Computed values

Compound, Space group, System, Method, Remark, Result, observed
ordered Hf0.5Zr0.5GeO4, C2/m, -, r2SCAN meta-GGA, -, enthalpy of formation -2.5 eV/atom, -
Zr5Al2C3, R-3m, -, GGA-PBEsol, -, cell volume per atom 16 Å³ per atom, -
BiSbSeTe2, -, "2D slab, +1.6% uniaxial strain in its plane, at right angles to a shortest lattice vector", RPBE+D3, doubtful, ionization potential 5.2 eV, -
In2GaSb3, I-4m2, -, DFT-LDA, without LO-TO splitting, highest optical phonon frequency at Γ 205 cm⁻¹, -
Sb2Se3, -, 2D slab, DFT-LDA, -, average distance from each atom to its closest neighbor 2.795 Å; vertical distance between the top and bottom atoms 6.801 Å; a-axis lattice constant 3.956 Å; mean radius of the first coordination shell around the selenium site 2.850 Å, -
ZrSnS2Se2, -, "2D slab, +2% uniaxial strain along a shortest lattice vector, other dimensions held", GGA-PBEsol, -, average distance from each atom to its closest neighbor 2.597 Å; vertical distance between the top and bottom atoms 3.189 Å; shortest bond length from Se to its first coordination sphere 2.688 Å; longest center-to-vertex distance in the Se coordination polyhedron 2.744 Å, -
rock-salt ScN, Fm-3m, -0.8% uniaxial strain along [110], DFT-LDA, -, "density of states N(E) averaged over approximately EF ± 0.2 eV 0.035 states/eV per atom; strain energy 0.923 meV per atom; σ (uniaxial, tension positive) -3.442 GPa", -
Mg2ZrSnO6, P4/mmm, -, SevenNet-l3i5 (machine-learned potential), -, enthalpy of formation -2.0 eV/atom, -
W3NbS8, P-6m2, -, r2SCAN+rVV10, -, density of states N(E) averaged over approximately EF ± 0.4 eV 0.180 states/eV per atom, -
β-MgCl2, P-3m1, "+1.5% biaxial strain in the (0001) plane, other dimensions held", r2SCAN meta-GGA, -, conduction-band effective mass 0.38 m_0, -
PbMgSb4O12, P-31m, -, GGA-PBEsol, -, cell volume per atom 13 Å³ per atom, -
TaGeC2, P3m1, P3m1 order with 38% unlike pairs, revPBE, -, calculated VBM–CBM gap 0.0 eV, -
GaAl2N3, Cm, +1.5% biaxial strain in the (010) plane, GLLB-SC, -, direction-averaged hole mass mh (harmonic mean) 0.702 m_0, -
WTeO6, P4cc, -, PET-OMAD-S (machine-learned potential), -, highest Γ-point phonon frequency of the simulation cell 1007 cm⁻¹, -
SnGe2N4, P2_1/m, -1% biaxial strain in the (100) plane, GGA-PBEsol, -, strain energy 2.286 meV per atom; mean in-plane normal stress in the tension-positive convention -2.548 GPa, -
InP, -, -1% biaxial strain in the (001) plane, PBE+D4, -, cell volume per atom 25 Å³ per atom, unstrained InP (F-43m): volume 25.03 Å³/atom (diffraction)
Ga4PbSi, R3m, -, MACE-MPA-0 (machine-learned potential), -, bulk modulus K 40 GPa, -
MoNi, R-3m, -, r2SCAN+rVV10, -, cell volume per atom 13 Å³ per atom, -
Sr2HfRuO6, I4/m, "+2% biaxial strain in the (100) plane, other dimensions held", GGA-PBE, -, magnetic moment per atom 0.2 μ_B/atom, -
ordered Ba0.5Sr0.5HfO3, P4/mmm, +1% biaxial strain in the (001) plane, HSE06@PBE, -, calculated VBM–CBM gap 5.3 eV, -
Ga2AlAs3, I-4m2, -, GGA-PBE, -, calculated minimum direct energy gap 0.628 eV, -
Cd4Hg2S3Se3, P-3m1, -, r2SCAN meta-GGA, -, enthalpy of formation -0.4 eV/atom, -
Pb2ZrSnO6, Pmm2, -, GGA-PBEsol, -, calculated minimum direct energy gap 2.378 eV, -
HgZn3S4, P3m1, -1.5% biaxial strain in the (0001) plane, GGA-PBE, -, lowest optical phonon frequency at Γ (imaginary shown as negative) 30.44 cm⁻¹, -
BiAlO3, R3m, -, DFT-LDA, -, cell volume per atom 11 Å³ per atom, -
C11b TaNi2, -, -, PW91, -, density of states N(E) averaged over approximately EF ± 0.2 eV 0.453 states/eV per atom; avg. Fermi velocity vF 4.085 10⁵ m/s, -
LiAg3O2, Ibam, -1% biaxial strain in the (001) plane, GGA-PBE, -, calculated VBM–CBM gap 0.8 eV, -
CsMnCl3, R-3m, +1.5% uniaxial strain along [1-100], GGA-PBE, not the ground state, largest single-site spin moment (m_max) 4.825 Bohr magnetons, -
ordered Cd0.5Zn0.5S, P-4m2, +2% uniaxial strain along [110], GGA-PBE, -, conduction-band effective mass 0.14 m_0, -
Ta7WC6Si2, Cm, -, MACE-MPA-0 (machine-learned potential), -, enthalpy of formation -0.4 eV/atom, -
Fe2Co3Pt3, P-4m2, -, SevenNet-0 (machine-learned potential), without LO-TO splitting, highest optical phonon frequency at Γ 188 cm⁻¹, -
SrMg2In, P4/mmm, -, GGA-PBEsol, -, enthalpy of formation -0.1 eV/atom, -